First-principles data

## AuLaCaSi3 (Amm2)
rSCAN results
calculated E_gap: 0.00 eV

## Ga8PAs6Sb (Pmm2), +1% biaxial strain in the (001) plane
DFT-PBEsol results
calculated E_gap: 0.23 eV

## Mg2AsI (R3m)
GW (G₀W₀@PBEsol) results
calculated E_gap: 1.61 eV

## NbTaAsP (Pc), +1.6% biaxial strain in the (010) plane
DFT-r2SCAN results
remark: doubtful: so small a gap may close between the k-points
calculated E_gap: 0.03 eV

## WVTi2Si8 (C222)
LAK results
calculated E_gap: 0.00 eV

## zinc blende gallium monoarsenide (F-43m)
DFT-HSE06 results
calculated E_gap: 1.14 eV
experiment: band gap 1.43 eV (zincblende)

## Cu3Pt (C2/m), +2.25% shear strain between [100] and [010]
DFT-PBE results
calculated E_gap: 0.00 eV
experiment: unstrained Cu3Pt (disordered fcc (A1), Fm-3m): band gap 0 eV (metallic, no gap)

## GaInS2, two-dimensional structure
PBE0@PBE results
calculated E_gap: 3.66 eV

## SiGe (P3m1), +2.25% shear strain between [1-100] and [0001]
GW (G₀W₀@PBE) results
remark: doubtful: the k-points may have missed a band edge, or a crossing of bands
calculated E_gap: 0.71 eV
experiment: Si0.5Ge0.5 (alloy, amorphous): optical gap 1.43 eV (film, hydrogenated a-Si,Ge:H, about 50 at.% Ge, magnetron sputtered, Tauc plot)

## Ga2PAs (Pmn2_1), +1% biaxial strain in the (001) plane
HSE06@PBE results
calculated E_gap: 1.83 eV
experiment: unstrained Ga2PAs (alloy, F-43m): band gap 2.0 eV (300 K)

## BN (boron nitride) (Fmm2), -3% uniaxial strain along [001], other dimensions held
HSE06@PBE results
calculated E_gap: 4.87 eV
experiment: unstrained BN (hexagonal, P63/mmc): band gap 6.4 eV (approximate)

## 1T-tantalum(IV) selenide, -0.75% biaxial strain in the (0001) plane
r2SCAN+rVV10 results
calculated E_gap: 0.00 eV
experiment: unstrained TaSe2 (P63/mmc): band gap 0 eV (a metal, no gap)